First-principles data

* tetragonal PdPt₃Y₄ (P4/mmm, tetragonal): LDA calculated band-gap energy 0.00 eV
* rhombohedral PdTiS₂ (R3̄m, rhombohedral): r2SCAN V/N 18.3 Å3/atom
* orthorhombic Al₄GaN₅ (Imm2, orthorhombic): r2SCAN E_f -1.42 eV/atom
* monoclinic ZrHfSe₂Te₂ (Cm, monoclinic), ε_biax = +1.5% in the (100) plane: rVV10 near-Fermi-level density of states (DOS, window half-width ≈ 0.2 eV) 0.159 states/eV per atom, elastic strain energy 3.507 meV per atom, direction-averaged in-plane stress σip (positive for tension) 1.326 GPa
* zinc-blende InP: HSE06 (remark: without LO-TO splitting) highest optical phonon frequency at Γ 300 cm-1; vs observed: highest zone-centre phonon 302 cm⁻¹ (zinc blende, confocal micro-Raman)
* orthorhombic SrO₂ (Cmcm, orthorhombic), uniaxial [100] strain of -3%, laterally clamped: r2SCAN mean nearest-neighbor separation 1.817 angstrom, shortest O nearest-neighbour distance 1.493 angstrom, first-shell O bond distance (max.) 1.493 angstrom
* beta-cristobalite-type GeO2 (I-42d): DD-RSH-CAM calculated min. direct gap 8.651 eV; vs observed: GeO2 (rutile, P42/mnm): band gap 4.6 eV (single crystal, spectroscopic ellipsometry)
* monoclinic BiLi₅F₈ (C2/m, monoclinic): r2SCAN average distance from the Li site to its 6 nearest neighbors 2.218 angstrom
* tetragonal SnHg₂GeSb₄ (I4̄, tetragonal): SCAN+rVV10 near-Fermi-level density of states (DOS, window half-width ≈ 0.2 eV) 0.081 states/eV per atom
* orthorhombic InAl₂Y₆Mg₃ (Immm, orthorhombic), shear strain of +4.5% between the [010] and [001] directions: r2SCAN+SOC near-Fermi-level density of states (DOS, window half-width ≈ 0.4 eV) 0.581 states/eV per atom
* Zn2Cd2OTe3 (C2): HSE06 ρ_calc 5.981 g cm⁻³, mean nearest-neighbor separation 2.319 angstrom, unit-cell edge length a 12.87 angstrom, b-axis lattice constant 6.028 angstrom, cell parameter along the c axis 6.012 angstrom, β (conventional cell) 116.1 degrees
* Hf2Au3Ag (P4mm): LDA calculated band-gap energy 0.00 eV
* monoclinic Cd₂Si₂AsSb₃ (C2, monoclinic): PET-OMat-S (machine-learned potential) ΘD (elastic) 228.9 K
* orthorhombic Y₂CaO₄ (Cmcm, orthorhombic): r2SCAN minimum optical phonon frequency ω_min at the Γ point (imaginary modes negative) 33.11 cm-1, relative permittivity εr (electronic contribution, averaged over directions) 3.845, orientationally averaged refractive index in the long-wavelength limit 1.961
* Sn2PbSi5 (P-42m), -2.25% uniaxial strain along [001]: LDA (remark: without LO-TO splitting) highest optical phonon frequency at Γ 437 cm-1
* tetragonal TiMgLi₂Se₄ (I4̄, tetragonal): LDA average electron effective mass 1.84 m₀
* InB3As4 (P-4m2): HSE06 (remark: doubtful) calculated band-gap energy 0.62 eV
* triclinic BiY₃Ba₄O₁₀ (P1, triclinic): r2SCAN E_f -2.94 eV/atom
* trigonal Hf₃ScN₂S₂ (P3m1, trigonal): HSE12s calculated band-gap energy 0.00 eV
* rhombohedral GaNaSe₂ (R3̄m, rhombohedral): PBEsol V/N 21.4 Å3/atom
* tetragonal MoFr₂OI₅ (I4mm, tetragonal): r2SCANh (remark: not the ground state) V/N 44.2 Å3/atom
* monoclinic PbSn₂SiO₈ (C2/m, monoclinic): MGGAC average electron effective mass 0.25 m₀
* L12 InPt₃: vdW-DF near-Fermi-level density of states (DOS, window half-width ≈ 0.2 eV) 0.879 states/eV per atom, average electron speed at the Fermi level 3.596 10⁵ m/s
* triclinic NiLaO₄ (P1̄, triclinic), +1% [001] uniaxial strain: PET-OMat-S (machine-learned potential) elastic strain energy 0.373 meV per atom, uniaxial stress σ (positive in tension) 0.855 GPa
* spinel Mg₂GeO₄: r2SCAN E_f -2.57 eV/atom
* trigonal LaGeTaO₆ (P3̄1c, trigonal): MACE-MPA-0 (machine-learned potential) minimum optical phonon frequency ω_min at the Γ point (imaginary modes negative) 71.34 cm-1
* rhombohedral Al4C3 (R-3m), +5.4% shear strain between [0001] and [11-20]: r2SCAN static k value 16.3
* half-Heusler NbRuSb (F-43m), -3.6% biaxial strain in the (001) plane: HSE06 calculated min. direct gap 2.064 eV
* monoclinic YInSc₂N₄ (P2/m, monoclinic): HSE06 calculated band-gap energy 1.86 eV
* CdI2-type SiS2 (P-3m1), -1.5% biaxial strain in the (0001) plane: BEEF-vdW minimum optical phonon frequency ω_min at the Γ point (imaginary modes negative) 229.2 cm-1
* triclinic Ga₄In₂NP₄As (P1, triclinic): r2SCAN minimum optical phonon frequency ω_min at the Γ point (imaginary modes negative) 68.73 cm-1
* triclinic AlTlMgSeTe₃ (P1, triclinic): TM V/N 31.6 Å3/atom